[PBE+D3(BJ)] tetragonal hafnium silicon telluride (No. 129): volume = 20.9 Å³/atom; vs measured: volume = 21.84 Å³/atom (diffraction)